- intermetallic MnFe4Co5 (C2/m): r2SCAN atomic volume 11.5 Å^3/atom
- Ca2Co15Br2 (P-3): r2SCAN atomic volume 16.3 Å^3/atom
- barium strontium aluminum fluoride (BaSrAlF7) (P4/nmm): r2SCAN atomic volume 14.3 Å^3/atom
- Ce4Fe3B6 (R-3m): r2SCAN atomic volume 13.8 Å^3/atom
- NdMn2Si2 (I4/mmm): r2SCAN atomic volume 17.8 Å^3/atom; vs experiment: volume = 16.99 Å³/atom (diffraction)
- intermetallic MnCo4Be (P4/nmm): r2SCAN atomic volume 10.6 Å^3/atom
- Sc2CBr (R3m): r2SCAN atomic volume 17.1 Å^3/atom
- half-Heusler MnNiSb: r2SCAN atomic volume 17.0 Å^3/atom; vs experiment: volume = 17.29 Å³/atom (diffraction)
- K6AlMoO4F7 (P3m1): r2SCAN atomic volume 17.4 Å^3/atom
- MnO (P42/mnm): r2SCAN+U atomic volume 13.9 Å^3/atom; vs experiment: MnO (Fm-3m): volume = 10.96 Å³/atom (diffraction)
- scandium nickel boride (ScNi4B) (P-6m2): r2SCAN atomic volume 11.5 Å^3/atom
- cubic perovskite cesium manganese chloride: r2SCAN+U+rVV10 atomic volume 26.4 Å^3/atom; vs experiment: CsMnCl3 (R3m): volume = 28.11 Å³/atom (diffraction)